| Crystal | Space group | System | Functional | Calculated band gap E_g [eV] | experiment |
|---|---|---|---|---|---|
| YNbO4 | P21/c | uniaxial ε_[001] = +2.4%, ε_⊥ = 0 | revPBE | 2.03 | unstrained YNbO4 (monoclinic fergusonite, C2/c): band gap = 4.56 eV (powder, 300 K, diffuse reflectance) |
| zinc-blende SnC | - | - | HSE06@PBE | 1.52 | - |
| monoclinic GaAlO3 | - | - | HSE06@PBE | 5.07 | GaAlO3 (alloy, R-3c): band gap = 6.45 eV (film, XPS energy-loss onset) |
| normal spinel Mg2TiO4 | - | - | GGA-PBEsol | 4.55 | - |
| Ba2ZrPbO6 | P4/mmm | biaxial ε_∥ = +1.2%, (001) plane | HSE06@PBE | 1.64 | - |
| zinc-blende ZnSe | F-43m | biaxial ε_∥ = +0.5%, (001) plane | GW (G0W0 from PBEsol) | 2.01 | unstrained ZnSe (F-43m): band gap = 2.58 eV (298 K, direct) |
| Sn3GeSe4 | - | ultrathin sheet | HSE06@PBE | 1.53 | - |
| Ba2CeSnO6 | P4/mmm | - | HSE | 4.31 | - |